Computed values

At the r2SCAN level, Ti4AgGaC2 (space group P63/mmc) shows a magnetic moment of 0.07 μB per atom.
At the r2SCAN level, cubic perovskite lead metagermanate shows a shear elastic modulus of 120 GPa, a modulus of elasticity of 298 GPa, a Poisson's ratio ν of 0.24, a ρ of 9.61 g/cm3, a bulk modulus −V(∂P/∂V) of 193 GPa and a universal anisotropic index of 0.55. Experiment gives PbGeO3 (Pm-3m) a bulk modulus of 196 GPa (powder, Birch-Murnaghan fit to diamond-anvil-cell P-V data). Experiment gives PbGeO3 (phase not stated) a density of 6.54 g/cm³ (single crystal).